DFT (PBE) run on sodium lutetium bismuth iodide (NaLuBiI) in P4/mmm, tetragonal finished: enthalpy of formation = -0.87 eV/atom
GW (G0W0@PBE) run on lanthanum oxide (La2O3) in P6/mmm, hexagonal, starting from the P321 structure finished: theoretical direct band gap = 3.143 eV [experiment: La2O3 (C-form, Ia-3): optical gap = 5.6 eV (film, onset of strong absorption, UV absorption edge)]
rev-vdW-DF2 run on ordered In0.25Ga0.75Se0.75S0.25 in P3m1, trigonal finished: directionally averaged hole effective mass (harmonic mean) = 0.183 m_0
AM05 run on rock-salt tin selenide finished: polycrystalline P-wave velocity = 3.950 km s⁻¹, polycrystalline shear wave velocity = 2.284 km s⁻¹, Debye temperature derived from elastic moduli = 253.4 K [experiment: SnSe (Pnma): transverse speed of sound = 1.25 km/s (ultrasonic pulse echo), Debye temperature = 189 K (polycrystal, calorimetric, T^3 term of the low-temperature heat capacity); SnSe (α, Pnma): longitudinal speed of sound = 2717 m/s]
HSE06@PBE run on ordered BiBr1.5I1.5, nanosheet, uniaxial strain of +1.2% in the sheet plane, transverse to the shortest primitive vector finished: theoretical direct band gap = 3.568 eV
DFT-LDA run on indium gallium phosphide (In2GaP3) in Cm, monoclinic finished: unit-cell parameter a = 6.960 Å, b lattice parameter = 12.06 Å, c-axis length = 6.971 Å, density = 4.721 g cm⁻³, mean NN distance = 2.412 Å, lattice parameter β (conventional cell) = 109.4 degrees
PET-OMAD-S (machine-learned potential) run on wurtzite mercury sulfide in P63mc, hexagonal, at the lattice parameters of CdS finished: K0 = 65 GPa [experiment: HgS (P3221): bulk modulus = 19.4 GPa (powder, high-pressure X-ray diffraction to 20 GPa)]
DFT (PBEsol) run on gallium aluminum nitride (GaAl5N6) in Amm2, orthorhombic finished: directionally averaged hole effective mass (harmonic mean) = 0.513 m_0
DFT (PBE) run on NaLaVO4 in I4mm, spins alternating (001) planes finished: largest on-site spin moment = 0.667 μ_B, relative energy vs. FM start = 5.25 meV per V atom
DFT-LDA run on bismuth sulfide (Bi2S3) in R-3m, rhombohedral finished: theoretical direct band gap = 0.403 eV [experiment: Bi2S3 (Pnma): smallest direct gap = 1.7 eV (electrodeposited film)]
DFT-LDA run on α-cristobalite germanium dioxide in P41212, tetragonal, biaxially strained by +2.4% in the (001) plane finished: lowest zone-centre optic mode frequency (negative when imaginary) = 71.46 cm^-1
rigid-ion Morse (force field) run on GeO6Sr2Ti in Fm-3m, cubic (remark: without LO-TO splitting) finished: ω_max(Γ) = 879 cm^-1
rev-vdW-DF2 run on TiW2NbSi4 in Pmm2, -1% uniaxial strain along [010] finished: density of states N(E) averaged over approximately EF ± 0.2 eV = 0.513 states/eV per atom, E_strained − E_unstrained = 0.751 meV/atom, uniaxial tensile stress (negative in compression) = -1.239 GPa
DFT (PBE) run on rutile SnO2 in P42/mnm finished: lowest zone-centre optic mode frequency (negative when imaginary) = 110.7 cm^-1
DFT (PBEsol) run on silver scandium fluoride (AgScF4) in P4/mmm, tetragonal, at 8 gigapascals finished: theoretical direct band gap = 2.135 eV
PBEsol+D3(BJ) run on w-indium nitride, uniaxial strain ∥ [0001]: +2.4% finished: cell volume per atom = 15.4 Å^3/atom [experiment: unstrained InN (P63mc): volume = 15.39 Å³/atom (diffraction)]